DFT results

When KBiZrS4 (potassium bismuth zirconium sulfide) (Pmma, no. 51) is calculated with r2SCAN+rVV10, the theoretical density is 3.88 g/cm³, the formation energy ΔE_cp relative to the most competing phases is 7 meV per atom and the atomization energy per atom is 4.41 eV per atom.

When Li2Ta2Ir3Al intermetallic (R3m, no. 160) is calculated with DFT-PBE, the V/N is 15 Å3/atom.

We ran r2SCAN+rVV10 on ordered PdBr0.4Cl1.6 (C2/m, no. 12) and found that its V/N is 24 Å3/atom.

We ran DFT-PBE on Lu3O3BrCl2 (Pmmn, no. 59) and found that its theoretical band gap is 4.4 eV.

We ran DFT-r2SCAN on MoOs2B (molybdenum osmium boride) (P-6m2, no. 187) and found that its theoretical density is 16.09 g/cm³, its formation energy ΔE_cp relative to the most competing phases is 163 meV per atom, its atomization energy per atom is 7.11 eV per atom and its DOS at E_F is 0.61 per eV per atom.

We ran DFT-r2SCAN on CaY3Au6 intermetallic (P4/mmm, no. 123) and found that its modulus of rigidity (G) is 32 GPa and its modulus of elasticity in tension is 86 GPa.

When Ta4GeAs3 (Pmm2, no. 25) is calculated with DFT-r2SCAN, the bulk modulus K is 183 GPa.

When Mo5SiP2 (I4/mcm) is calculated with DFT-PBE, the heat of formation is -0.4 eV per atom.

We ran r2SCANh on ZnIn2Te4 (I-4) and found that its heat of formation is -0.6 eV per atom.

We ran DFT-r2SCAN on Na2CdS2 (sodium cadmium sulfide) (P-4m2, no. 115) and found that its heat of formation is -1.0 eV per atom.

When Na3Cr4O8 (R3m) is calculated with DFT-PBE, the net magnetic moment μ is 0.0 μ_B/atom.

When Cr5Ga intermetallic (C2/m, no. 12) is calculated with HSE06+D3, the theoretical smallest direct band-gap energy E_g,dir is 0.72 eV and the theoretical density is 6.77 g/cm³.

When CsRbO (C2/m) (gap: HSE06, wavelength: 589, thickness: 500) is calculated with r2SCAN with spin-orbit coupling, by independent particles and with the shift to HSE06's gap, the spread in the absorption edge across light polarizations with SOC is 0.36 eV, the absorption coefficient at 589 nm with SOC is 0.00 per μm, the maximum theoretical photovoltaic efficiency of a 500 nm thick absorber layer including spin-orbit coupling is 8.3 % and the ε_∞ (IPA+SOC) is 3.69.

We ran r2SCAN+D4 on C2H2NCl2 (C2/m, no. 12) and found that its theoretical smallest direct band-gap energy E_g,dir is 2.90 eV.

We ran DFT-r2SCAN on ZnIr(CN)2 (Cmcm, no. 63) and found that its net magnetic moment μ is 0.0 μ_B/atom.

When K2PtSb2 (potassium platinum antimonide) (Cmcm, no. 63) is calculated with DFT-PBE, the V/N is 34 Å3/atom.

When polar corundum FeGaO3 is calculated with DFT-r2SCAN, the heat of formation is -1.8 eV per atom.

We ran r2SCAN+rVV10 on open-framework Si (Si24) (Cmcm) and found that its V/N is 22 Å3/atom. In experiments on Si (Fd-3m), the volume is 20.02 Å³/atom (298 K, diffraction).

We ran r2SCAN+rVV10 on double perovskite Cs2BiInCl6 and found that its theoretical band gap is 1.0 eV.

We ran r2SCAN+rVV10 on ordered In0.5Al0.5Se (I4/mcm, no. 140) and found that its V/N is 25 Å3/atom.

We ran DFT-r2SCAN on Rb2NaInF6 (rubidium sodium indium fluoride) (C2/c, no. 15) and found that its heat of formation is -2.9 eV per atom.

We ran DFT-PBE on Gd6MnSn2 (P-62m) and found that its theoretical band gap is 0.0 eV.

We ran r2SCAN with spin-orbit coupling on TlCl (Pm-3m) and found that its r²SCAN spin-splitting energy ΔE at the VBM is 0.000 meV, its Rashba parameter at the VBM (r2SCAN) is 0.00 eV Å, its CB-edge spin splitting Δ_c from r2SCAN is 0.000 meV, its CBM Rashba splitting parameter calculated with r²SCAN is 0.00 eV Å and its valence-band-edge valley splitting calculated with r²SCAN is 0.000 meV.

We ran r2SCAN+U on ZnCo3Fe8O16 (P-4m2) and found that its largest atom-resolved magnetic moment is 4.01 μB, its J_s is 1.20 T and its energy change from FM to the most stable non-FM ordering is -77 meV per magnetic atom.